Computed values

Calculations on Al6N3PAs2 in Cm with DFT (PBEsol) yield a formation energy per atom of -0.7 eV atom⁻¹.
Calculations on AlScN₂ in P3m1 (-0.75% [0001] uniaxial strain) with HSE06 hybrid DFT yield a calculated energy band gap of 4.5 eV.
Calculations on Zn₂SSe in I4̄2m with DFT (PBEsol) yield a density of 4.832 g/cm³, an average nearest-neighbor distance of 2.356 angstrom, an a of 5.500 angstrom and a lattice parameter c of 21.97 angstrom.
With MACE-MPA-0 (machine-learned potential), we obtain for TiHf2NbSi8 in Pmm2 a formation energy per atom of -0.5 eV atom⁻¹.
With MACE-MPA-0 (machine-learned potential), we obtain for cubic SnBaO₃ an arithmetic mean of the Voigt and Reuss shear moduli of 83.01 GPa, a Young's modulus (Voigt–Reuss–Hill average) of 206.1 GPa, an elastic constant C11 of 246.6 GPa, an elastic constant C12 of 76.03 GPa, an elastic constant C44 of 81.51 GPa and a Poisson's ratio (Hill) of 0.241. In the lab, it shows a shear modulus of 99.9 GPa (ceramic, 298 K, 95% dense), a Young's modulus of 244 GPa (powder, ultrasonic pulse-echo) and a Poisson's ratio of 0.22 (cubic, ceramic, 298 K, about 95% dense, derived from measured E and G).
With MACE-MPA-0 (machine-learned potential), we obtain for CrTa₂C₃ in Immm a K0 of 308 GPa.
With GFN1-xTB (tight binding), we obtain for hexagonal diamond Si in P63/mmc an arithmetic mean of the Voigt and Reuss shear moduli of 44.85 GPa, a Young's modulus (Voigt–Reuss–Hill average) of 114.0 GPa, a total energy with respect to the diamond structure of 17.49 meV per atom, a Poisson's ratio (Hill) of 0.271 and an estimated Vickers hardness (empirical correlation) of 6.773 GPa. Experiment gives Si (Fd-3m) a shear modulus of 65 GPa (single crystal, approximate), a Young's modulus of 161 GPa (polycrystal, polysilicon) and a Vickers hardness of 12 GPa. Experiment gives Si (diamond, Fd-3m) a Poisson's ratio of 0.27 (single crystal, 300 K).
Calculations on PtHfS₄ in P2/m (+3% [100] uniaxial strain) with HSE06@PBE yield a calculated energy band gap of 1.3 eV.
With DFT-LDA, we obtain for NbO₂ in I4₁/amd (-0.5% (110) biaxial strain) a DOS within ~0.2 eV of EF of 0.233 states/eV per atom, a strain-induced change in total energy of 0.481 meV per atom and a mean in-plane stress σ∥ (positive = tensile) of -1.400 GPa.
Calculations on an ultrathin sheet of In₂TeSe (+1% in-plane uniaxial strain perpendicular to the shortest lattice vector) with LDA (VWN) yield a calculated smallest direct gap of 1.002 eV.
Calculations on SnSi4C5 in P3m1 with DFT (PBE) yield a static dielectric constant ε0 of 11.
With rSCAN, we obtain for BiPt₂AgO₄ in I4/mmm a DOS within ~0.2 eV of EF of 1.004 states/eV per atom.